* PtVTe₄ in P2/m, no. 10, at 4 GPa: DFT (PBEsol) magnetic moment 0.26 μB per atom
* MnCrTe₂ in P4/mmm, no. 123: HSE06 hybrid DFT magnetic moment 2.25 μB per atom
* CoNiO2 in R-3m, -3.6% biaxial strain in the (0001) plane: DFT (PBEsol) magnetic moment 0.25 μB per atom
* α′-CoFe: AM05 magnetic moment 2.23 μB per atom; vs observed: net moment = 2.42 μB/atom (at room temperature, by vibrating sample magnetometry, on an annealed powder)
* CoFeLa₂O₆ in P1̄, no. 2, under uniaxial strain of +3% in the [100] direction: mBJ magnetic moment 0.50 μB per atom
* Sr2RuSnO6 in I4/m, at 10 GPa: optB88-vdW magnetic moment 0.20 μB per atom
* V₄CuCaO₁₂ in P1̄, no. 2, biaxially strained by +1.5% in the (001) plane: DFT (PBE) magnetic moment 0.06 μB per atom
* L10 iron platinum: DFT (PBEsol) magnetic moment 1.60 μB per atom; vs observed: net moment = 1.7 μB/atom
* HgAuNi₆ in P6̄m2, no. 187, +2.25% equibiaxial strain in (112̄0), other strain components zero: DFT (PBEsol) magnetic moment 0.33 μB per atom
* Al₈Fe₄Lu in I4/mmm, no. 139, at 4 GPa: DFT (PBEsol) magnetic moment 0.35 μB per atom
* CuRh2O4 in Fd-3m, +1.5% uniaxial strain along [110]: DFT (PBE) magnetic moment 0.12 μB per atom
* manganese(II) bromide (MnBr₂), 2D slab, fixed MnCl₂ cell: HSE06 hybrid DFT magnetic moment 1.67 μB per atom